Calculations on AgSbOTe (P3m1) (at 2 GPa) with revPBE+D3(BJ) yield a DOS within ~0.4 eV of EF of 0.406 states/eV per atom.
With PET-OMAD-S (machine-learned potential), we obtain for Sb3V3N8 (Pm, no. 6) a lowest Γ-point phonon frequency excluding acoustic modes (imaginary reported as negative) of 59.03 1/cm.
Calculations on tetragonal WSi2 (I4/mmm) (-1% biaxial strain in the (001) plane) with MACE-MPA-0 (machine-learned potential) yield a cell volume per atom of 13.3 Å³ per atom. When unstrained WSi2 (I4/mmm) is measured, the volume is 13.48 Å³/atom (diffraction).
With LDA, we obtain for TaMo3S8 (P-6m2, no. 187) (+4.5% biaxial strain in the (0001) plane, other dimensions held) a DOS within ~0.4 eV of EF of 0.203 states/eV per atom.
With PBEsol, we obtain for ordered Ga0.25Al0.75N (P3m1, no. 156) a calculated band gap of 3.13 eV. In the lab, Ga0.25Al0.75N (alloy, wurtzite, P63mc) shows a band gap of 5.25 eV (film, 300 K, deep-UV photoluminescence).
Calculations on Fe3Ni2 (Fmmm, no. 69) (-0.5% biaxial strain in the (001) plane) with LDA (VWN) yield a DOS within ~0.2 eV of EF of 1.159 states/eV per atom, a spin polarization near the Fermi level of -4.96 % and a largest single-site spin moment (m_max) of 2.286 Bohr magnetons. In experiments on unstrained Fe0.6Ni0.4 (alloy, Fm-3m), the ordered moment is 2.44 μB (polycrystal, for Fe, 298 K, disordered, neutron scattering).
Calculations on Lu3Co6Si2 (Im-3m, no. 229) with PBE yield a cell volume per atom of 14.5 Å³ per atom.
With rev-vdW-DF2, we obtain for NbGe2Sb (P3m1) a cell volume per atom of 24.6 Å³ per atom.
Calculations on ordered K0.5NaLi0.5O (I4mm, no. 107) with PBEsol yield a crystal density of 2.105 g/cm3, an average nearest-neighbor distance ⟨dNN⟩ of 2.122 Å, a cell length a of 4.152 Å, a lattice parameter c of 11.35 Å and an average of the 2 shortest interatomic distances from the Li site of 1.744 Å.
Calculations on Pb4C3Ge (Amm2, no. 38) with PBE yield a cell volume per atom of 22.7 Å³ per atom.
Calculations on TaVO5 (Pmm2, no. 25) (+4.5% shear strain between [010] and [001]) with r2SCAN yield an electron effective mass m* of 2.26 m0.
Calculations on MnCoNi2 (Pmmm, no. 47) (-4.5% uniaxial strain along [001]) with LDA yield a DOS within ~0.4 eV of EF of 1.420 states/eV per atom and a largest single-site spin moment (m_max) of 2.601 Bohr magnetons.
Calculations on ordered W0.75Mo0.25SeTe (Pmm2, no. 25) (-1% uniaxial strain along [001]) with PBE+D3(BJ) yield a cell length a of 3.393 Å, a cell parameter along the b axis of 13.39 Å, a lattice parameter c of 5.796 Å, a crystal density of 9.289 g/cm3, an average nearest-neighbor distance ⟨dNN⟩ of 2.589 Å and a minimum first-shell coordination distance d_min of W of 2.524 Å.
Calculations on orthorhombic CrAs (-0.8% biaxial strain in the (100) plane) with PBE yield a cell volume per atom of 15.7 Å³ per atom. Experiment gives unstrained CrAs (Pnma) a volume of 15.57 Å³/atom (diffraction).
With LDA, we obtain for CrMnSe2 (P-3m1, no. 164) (remark: not the ground state; doubtful: the cell isn't fully relaxed) a cell volume per atom of 14.2 Å³ per atom.
With SevenNet-0 (machine-learned potential), we obtain for AgAlTe2 (P3m1, no. 156) a lowest Γ-point phonon frequency excluding acoustic modes (imaginary reported as negative) of 37.27 1/cm.
Calculations on TiNbN2 (P-6m2, no. 187) (+1% uniaxial strain along [0001]) with PBEsol yield an avg. transverse strain εT of -0.193 %.
Calculations on ordered CuIn0.5Al0.5O2 (P-3m1, no. 164) (+2% biaxial strain in the (10-10) plane) with PET-OMAD-S+D3(BJ) (machine-learned potential) (remark: without LO-TO splitting) yield a highest Γ-point phonon frequency of 716 1/cm.
With r2SCAN, we obtain for Ba2ZrPbO6 (P4/mmm, no. 123) a crystal density of 7.272 g/cm3, an average nearest-neighbor distance ⟨dNN⟩ of 2.282 Å, a cell length a of 4.250 Å, a lattice parameter c of 8.460 Å and an average of the 4 shortest interatomic distances from the Zr site of 2.098 Å.
With PET-OMAD-S (machine-learned potential), we obtain for MgSiN2 (P3m1, no. 156) a cell volume per atom of 10.9 Å³ per atom.
Calculations on a 2D form of MnPTe3 with LDA yield a net magnetic moment μ of 0.31 μB per atom.
Calculations on ordered Zr0.5Ti0.5Si2 (F222, no. 22) (+2.4% uniaxial strain along [100]) with SCAN yield a DOS within ~0.2 eV of EF of 0.324 states/eV per atom, a total energy per atom referenced to zero strain of 7.255 meV per atom and an axial stress under uniaxial loading (tensile positive) of 6.332 GPa.
With PBEsol, we obtain for DyZnTl (P63/mmc, no. 194) a DOS within ~0.2 eV of EF of 2.224 states/eV per atom, a spin polarization near the Fermi level of -71.61 % and a largest single-site spin moment (m_max) of 4.668 Bohr magnetons.
With PBE+U, we obtain for Gd2Ni3In9 (Cmcm, no. 63) a cell length a of 14.08 Å, a cell parameter along the b axis of 8.184 Å and a lattice parameter c of 10.31 Å.